DFT results

Compound & Space group & Case & Method & Remark & Result & lab value \\
\hline
C2 Ge2 Mo3 Ti1 & P3m1 & keeping the Nb3TiC2Ge2 lattice & HSE03 & doubtful & density of states within about 0.2 eV of the Fermi level 0.382 states/eV per atom & - \\
I6 Ir1 Li1 Rb2 & P-3m1 & at 1 gigapascals & RS-DDH & - & calculated band gap 3.25 eV & - \\
Ag1 La1 Sn1 & F-43m & - & r²SCAN & - & density 7.150 g/cm³; mean distance to the nearest neighbour 3.021 Å; lattice constant a 6.976 Å; mean distance from the Ag site to its 8 nearest neighbours 3.021 Å & - \\
Ge2 S2 Sb2 Te3 & R3m & - & r2SCAN+rVV10 & - & volume 27.3 Å³/atom & - \\
Ga1 O1 S2 Sb1 & P4/nmm & - & r2SCAN+D3(BJ) & - & density of states within about 0.2 eV of the Fermi level 0.138 states/eV per atom & - \\
B4 Ca1 Sc1 & P6/mmm & - & HSEsol+SOC & - & calculated band gap 0.00 eV & - \\
Ag2 Cd1 Se4 Si1 & I-42m & under uniaxial strain of +1% in the [001] direction, other dimensions fixed & B3LYP+SOC & - & lowest optical phonon at the zone centre (negative if imaginary) 37.87 cm⁻¹ & - \\
Mo1 N2 Zr1 & Pmmn & - & r2SCAN+D3(BJ) & - & formation energy -1.15 eV/atom & - \\
ordered KNaSe0.5Te0.5 & P4mm & - & SCAN & - & mean electron effective mass 0.26 m_e & - \\
Al5 Pt1 & I4/mcm & - & r²SCAN & - & density of states within about 0.4 eV of the Fermi level 0.226 states/eV per atom & - \\
Ba3 Ni1 O4 & I4/mmm & keeping the Ba3PtO4 lattice & r²SCAN & without LO-TO splitting & highest zone-center phonon frequency 524 cm-1 & - \\
ordered K0.5Li0.5TaO3 & Fm-3m & - & GGA-PBEsol & - & volume 12.4 Å³/atom & - \\
Al2 Ga1 In3 Sb6 & P31m & under biaxial strain of +1.5% in the (0001) plane & PBE0-1/3 & - & volume 32.4 Å³/atom & - \\
B1 F5 Li1 Na1 & C2/c & - & GGA-PBEsol & doubtful: the cell and its end members may not have kept one structure & energy of mixing from Li2BF5 and Na2BF5 in the I41/amd structure -1.111 meV/atom & - \\
In1 La1 Ni2 & R-3m & - & r²SCAN & - & resistivity times mean free path, ρλ (in the basal plane) 9.858 10⁻¹⁶ Ω m²; resistivity times mean free path, ρλ (along c) 23.60 10⁻¹⁶ Ω m² & - \\
Ba1 Rh2 Sn1 & R-3m & uniaxial strain ε = -0.75% along [0001] & HSE & - & volume 24.6 Å³/atom & - \\
Ba1 H1 I1 S1 & P63mc & - & r²SCAN & doubtful & hole mass (harmonic mean over directions) 2.730 m_e & - \\
Rh3PtGa2 & P2/m & +3% biaxial strain in the (001) plane & GGA-PBEsol & - & density of states within about 0.2 eV of the Fermi level 0.731 states/eV per atom; energy relative to the unstrained cell 26.70 meV/atom; mean in-plane stress, positive in tension 9.541 GPa & - \\
Pd1 Sn1 Zr1 & F-43m & - & HSE12s & - & calculated smallest direct gap 1.349 eV & - \\
CdSn2I4Br2 & C2/m & - & rVV10 & - & formation energy -0.95 eV/atom & - \\
Au1 Cu1 Ga4 La6 & I4/mmm & - & HSE & - & calculated band gap 0.00 eV & - \\
Ba1 Ir1 O6 Si1 & P312 & uniaxial strain ε = -2% along [11-20] & GGA-PBEsol & doubtful & energy relative to the unstrained cell 1.840 meV/atom; uniaxial stress, positive in tension -2.186 GPa & - \\
ordered In0.5Ga0.5SbP2 & Amm2 & - & r²SCAN & - & formation energy 0.03 eV/atom & - \\
As2 C2 Ti3 V1 & P3m1 & - & HSE12 & - & density of states within about 0.2 eV of the Fermi level 0.344 states/eV per atom & - \\
ordered Ba1.5Sr0.5AuO2I & Cm & - & MACE-MPA-0 (machine-learned potential) & - & bulk modulus 40 GPa & - \\
kesterite Ag2ZnSiS4 & - & keeping the Ag2ZnGeS4 lattice & HSE & - & calculated band gap 2.67 eV & unstrained Ag2ZnSiS4 (monoclinic, Pc): band gap = 3.28 eV (direct) \\
alpha-Ti & P63/mmc & +2% uniaxial strain along [0001], other dimensions held & GGA-PBEsol & - & density of states within about 0.2 eV of the Fermi level 1.154 states/eV per atom; mean Fermi velocity 2.652 10⁵ m/s; Drude plasma energy (mean over directions) 3.790 eV; Drude plasma energy (in the basal plane) 3.707 eV; Drude plasma energy (along c) 3.951 eV; resistivity times mean free path, ρλ (mean over directions) 11.82 10⁻¹⁶ Ω m² & unstrained Ti (P63/mmc): plasma energy = 2.52 eV (Drude fit by eye to infrared optical constants) \\
Ba1 Ca1 Cs2 Se4 Zn1 & Cm & under biaxial strain of +3% in the (010) plane & GGA-PBEsol & - & lowest optical phonon at the zone centre (negative if imaginary) 23.43 cm⁻¹; mean electronic relative permittivity 4.518; long-wavelength refractive index (mean over directions) 2.126 & - \\
Ag2O3 & Fdd2 & - & GGA-PBEsol & - & volume 12.3 Å³/atom & volume = 12.36 Å³/atom (diffraction) \\
Be4Zn2S3Se3 & P3m1 & - & r²SCAN & - & hole mass (harmonic mean over directions) 0.488 m_e & - \\
V2Mn & I4/mmm & -1.5% biaxial strain in the (110) plane, other dimensions held & HISS & - & lowest optical phonon at the zone centre (negative if imaginary) 276.8 cm⁻¹ & - \\
Nb1 Ru1 Ta2 & P4/mmm & - & r²SCAN & - & density of states within about 0.2 eV of the Fermi level 0.473 states/eV per atom; mean Fermi velocity 5.777 10⁵ m/s & - \\